Computed values

Q: What does MS-PBEl give for VNi2 (I4/mmm)?
A: The ΔHf is -0.23 eV/atom.

Task: estimate the DFT-LDA result for tetragonal W3Ni4 (I4/mmm, No. 139) (remark: doubtful: it includes the strain energy of another functional's geometry).
Answer: ΔHf 0.04 eV/atom

Q: What does PET-OMat-S (machine-learned potential) give for monoclinic In2GaAs3 (C2/m, No. 12)?
A: The ΔHf is -0.03 eV/atom.

Q: What does r2SCAN+rVV10 give for monoclinic MnAu3Cd (P21/m, No. 11) (remark: doubtful: it includes the strain energy of another functional's geometry)?
A: The ΔHf is -0.24 eV/atom.

Q: What does DFT (PBEsol) give for tetragonal Y2AsBi (P4/mmm, No. 123)?
A: The ΔHf is -1.18 eV/atom.

Q: What does r2SCAN meta-GGA give for rhombohedral GeZr3SnO10 (R3m, No. 160)?
A: The ΔHf is -2.78 eV/atom.

Q: What does PET-OMat-S (machine-learned potential) give for tetragonal NbRh2Co (P4/mmm, No. 123)?
A: The ΔHf is -0.37 eV/atom.

Task: estimate the DFT-LDA result for TaPt (Pm-3m).
Answer: ΔHf -0.29 eV/atom

Q: What does r2SCAN meta-GGA give for orthorhombic Y2MnFe3Ge4 (C222, No. 21) (remark: doubtful: it includes the strain energy of another functional's geometry)?
A: The ΔHf is -0.44 eV/atom.

Q: What does DFT-LDA give for tetragonal WCo4Al3 (I4/mmm, No. 139) (remark: doubtful: it includes the strain energy of another functional's geometry)?
A: The ΔHf is -0.46 eV/atom.

Q: What does r2SCAN meta-GGA give for monoclinic In2VF6 (C2/m, No. 12) (spins ferromagnetic) (remark: doubtful: it includes the strain energy of another functional's geometry)?
A: The ΔHf is -2.57 eV/atom.

Q: What does MACE-MPA-0 (machine-learned potential) give for monoclinic In3Te2S2 (C2/m, No. 12)?
A: The ΔHf is -0.40 eV/atom.

Q: What does DFT (PBEsol) give for alpha-Zn3P2 (P42/nmc, No. 137)?
A: The ΔHf is -0.16 eV/atom.
In the lab, it shows a formation enthalpy of -173 kJ/mol (give or take 0.022, from black phosphorus, at 298 K, from electromotive forces of galvanic cells).

Q: What does r2SCAN meta-GGA give for orthorhombic YTaBi2O8 (Immm, No. 71)?
A: The ΔHf is -2.22 eV/atom.

Task: estimate the DFT-LDA result for orthorhombic Ni5Al6 (Immm, No. 71) (remark: doubtful: it includes the strain energy of another functional's geometry).
Answer: ΔHf -0.64 eV/atom

Task: estimate the r2SCAN meta-GGA result for hexagonal TaCo3 (P63/mmc, No. 194).
Answer: ΔHf -0.07 eV/atom

Task: estimate the PET-OMat-S (machine-learned potential) result for monoclinic Rb2BaSn2Se4 (C2/m, No. 12).
Answer: ΔHf -1.06 eV/atom

Q: What does r2SCAN meta-GGA give for tetragonal MgAg2Sn (P4/mmm, No. 123)?
A: The ΔHf is -0.07 eV/atom.

Task: estimate the DFT (PBEsol) result for tetragonal ordered Zr0.5Ti0.5FeIrGa (P-4m2, No. 115).
Answer: ΔHf -0.61 eV/atom

Q: What does revTPSS give for Mg2CdZn2Te5 (I-4m2) (remark: doubtful: it includes the strain energy of another functional's geometry)?
A: The ΔHf is -0.57 eV/atom.

Task: estimate the r2SCAN meta-GGA result for In8Al (I4/mmm).
Answer: ΔHf 0.07 eV/atom

Q: What does DFT (PBEsol) give for Zr3NbIn2C2 (P3m1)?
A: The ΔHf is -0.72 eV/atom.

Task: estimate the AM05 result for orthorhombic CuGa3 (Cmmm, No. 65) (remark: doubtful: it includes the strain energy of another functional's geometry).
Answer: ΔHf 0.03 eV/atom

Q: What does r2SCAN meta-GGA give for MgRuAgIn (P-42m)?
A: The ΔHf is -0.09 eV/atom.

Q: What does SCAN+rVV10 give for ZrCoGe2 (P4/nmm)?
A: The ΔHf is -0.62 eV/atom.

Task: estimate the optB86b-vdW result for tetragonal BaMn2Sn2 (I4/mmm, No. 139) (remark: doubtful: it includes the strain energy of another functional's geometry).
Answer: ΔHf -0.17 eV/atom

Q: What does PET-MAD-S 1.6+D3(BJ) (machine-learned potential) give for trigonal WSSe (P3m1, No. 156) (P3m1 order with 13% unlike pairs)?
A: The ΔHf is -0.81 eV/atom.

Task: estimate the HSE06 hybrid DFT result for tetragonal MgAu5Zn2 (I4/mmm, No. 139) (remark: doubtful: it includes the strain energy of another functional's geometry).
Answer: ΔHf -0.32 eV/atom

Task: estimate the WC result for cubic ZrFeRhGa (F-43m, No. 216) (remark: doubtful: it includes the strain energy of another functional's geometry).
Answer: ΔHf -0.59 eV/atom

Task: estimate the rev-vdW-DF2 result for trigonal ordered Hf0.5Ti0.5SeTe (P3m1, No. 156).
Answer: ΔHf -1.00 eV/atom

Q: What does GAM give for tetragonal InSbTe2 (P4/mmm, No. 123)?
A: The ΔHf is -0.01 eV/atom.

Q: What does r2SCAN meta-GGA give for trigonal ordered Mo1.5W0.5TiC3 (P-3m1, No. 164)?
A: The ΔHf is -0.33 eV/atom.